Q: What does DFT (LDA) give for Mg2Ag5Al (No. 55)?
A: The ΔH_f is -0.21 eV/atom.

Task: estimate the DFT (r2SCAN) result for Ca26MnF54 (No. 225).
Answer: ΔH_f -4.21 eV/atom

Q: What does DFT (r2SCAN) give for Zr3Ru (No. 123)?
A: The ΔH_f is -0.32 eV/atom.

Q: What does DFT (r2SCAN) give for YPt4In4 (P63/mmc)?
A: The ΔH_f is -0.83 eV/atom.

Task: estimate the DFT (r2SCAN) result for Rh2NiSn (No. 225).
Answer: ΔH_f -0.27 eV/atom

Task: estimate the DFT (r2SCAN) result for SrAu11In (No. 12).
Answer: ΔH_f -0.25 eV/atom

Task: estimate the DFT (r2SCAN) result for U3Ge (No. 221).
Answer: ΔH_f -0.17 eV/atom

Task: estimate the DFT (r2SCAN) result for ThNiSn (No. 216).
Answer: ΔH_f -0.73 eV/atom

Task: estimate the r2SCAN+rVV10 result for calcium nitride (No. 12).
Answer: ΔH_f -0.97 eV/atom
Experiment gives Ca3N2 (Ia-3) a formation enthalpy of -0.893 eV/atom (298 K, Barin thermochemical tables).

Task: estimate the r2SCAN+rVV10 result for BiInO4 (P2/c).
Answer: ΔH_f -1.37 eV/atom

Task: estimate the DFT (PBEsol) result for layered perovskite Sr2MoO4.
Answer: ΔH_f -2.59 eV/atom

Q: What does r2SCAN+D4 give for CuPt2Te6 (No. 162)?
A: The ΔH_f is -0.29 eV/atom.

Task: estimate the DFT (r2SCAN) result for Bi7Ta3O18 (C2/m).
Answer: ΔH_f -2.02 eV/atom

Task: estimate the DFT (r2SCAN) result for inverse trirutile Cr2TeO6.
Answer: ΔH_f -1.89 eV/atom

Task: estimate the HSE06+D3 result for Sr3Bi2Se6 (Cmcm).
Answer: ΔH_f -1.44 eV/atom

Task: estimate the DFT (r2SCAN) result for Rh2VSn (I4/mmm).
Answer: ΔH_f -0.49 eV/atom